G₀W₀@r2SCAN, plus r2SCAN's shift by spin-orbit coupling gives KH3Se2O6 [Pbcn] (cell and ions relaxed in r2SCAN+rVV10) a calculated band gap of 7.6 eV. In the lab, KH3Se2O6 (Pbcn) shows an optical gap of 4.88 eV (single crystal, 293 K, optical absorption edge).
an optimally tuned hybrid with spin-orbit coupling gives CsCl-type CsI (cell and ions relaxed in r2SCAN+rVV10) a calculated band gap of 6.3 eV. When it is measured, the band gap is 6.4 eV.
mTASK gives 1:2 ordered perovskite Ta2MgBa3O9 (structure relaxed at the r²SCAN level) a calculated band gap of 4.7 eV.
rev-vdW-DF2 gives chalcopyrite InAgS2 a calculated band gap of 0.2 eV. In experiments on it, the band gap is 1.87 eV (chalcopyrite, 300 K).
G₀W₀@r2SCAN predicts that Ta2CaO6 [Pnma] (structure relaxed at the r²SCAN level) has a calculated band gap of 5.5 eV. As measured, Ta2CaO6 (phase not stated) has a band gap of 4.0 eV.
r2SCANh gives RbTbSe2 [R-3m] (remark: 4f levels left out) a calculated band gap of 2.8 eV.
r2SCAN0 predicts that diamond-cubic Ge [Fd-3m] (structure relaxed at the r²SCAN level) has a calculated band gap of 1.5 eV.
evGW0 predicts that orthorhombic PbCl2 (cell and ions relaxed in r2SCAN+rVV10) has a calculated band gap of 5.8 eV. In the lab, it shows a band gap of 4.86 eV (orthorhombic, 5 K, from n=1 and n=2 excitons, assumed hydrogenic, exciton series).
B3LYP gives Zn2MoO7Te [P21] a calculated band gap of 5.2 eV.
hybrid DFT (HSE06) gives CuHgSe2O6 [P21/c] (structure relaxed at the r²SCAN level) a calculated band gap of 3.9 eV.
vdW-DF2 predicts that cubic MoAg2O4 has a calculated band gap of 1.9 eV. Experiment gives it an optical gap of 3.38 eV (the highest of five samples, the lowest being 3.30 eV, at an unstated temperature, by diffuse reflectance, on a powder).
G₀W₀@PBE predicts that NaGe3P3 [Pmc21] (structure relaxed at the r²SCAN level) has a calculated band gap of 1.9 eV. When NaGe3P3 (Pmc21) is measured, the band gap is 2.06 eV (powder, diffuse reflectance).
HISS gives Fe5Y3O12 garnet (at the r2SCAN+U geometry) a calculated band gap of 4.1 eV. In the lab, it shows a band gap of 2.8 eV.
r2SCANh predicts that ScAlO3 perovskite [Pnma] has a calculated band gap of 6.2 eV.
DFT-PBE predicts that Tl3PS4 [Pnma] has a calculated band gap of 2.3 eV. In the lab, it shows a band gap of 2.2 eV (from P K emission and absorption edges, error 0.3 eV, X-ray emission and absorption).
an optimally tuned hybrid with spin-orbit coupling predicts that 1T-ZrSe2 [P-3m1] (cell and ions relaxed in r2SCAN+rVV10) has a calculated band gap of 0.9 eV. In experiments on it, the band gap is 1.18 eV.
PBE+U predicts that α-MnSO4 has a calculated band gap of 4.4 eV.
r2SCANh gives InGdBa2Se5 [Cmc21] (cell and ions relaxed in r2SCAN+rVV10) a calculated band gap of 2.1 eV. Experimentally, InGdBa2Se5 (Cmc21) has a band gap of 2.24 eV (diffuse reflectance).
RPBE predicts that Ba2SmInSe5 [Cmc21] (remark: 4f levels left out) has a calculated band gap of 1.3 eV.
SCAN predicts that full-Heusler VRu2Ge has a calculated band gap of 0.0 eV.
G₀W₀@r2SCAN predicts that Cs2In2(Te4O10)(TeO3)2 [P-1] (on the r2SCAN structure) has a calculated band gap of 5.2 eV.
G₀W₀@r2SCAN gives half-Heusler CdLiP (structure relaxed at the r²SCAN level) a calculated band gap of 1.4 eV. In experiments on it, the band gap is 1.3 eV (half-Heusler).
HSE06+D3 predicts that orthorhombic YFeO3 [Pnma] has a calculated band gap of 3.6 eV. In the lab, it shows a band gap of 2.6 eV (n-type electrode).
G₀W₀@PBE gives Cs2TeI6 [Fm-3m] (on the r2SCAN+rVV10 structure) a calculated band gap of 2.1 eV. In experiments on it, the optical gap is 1.52 eV (optical).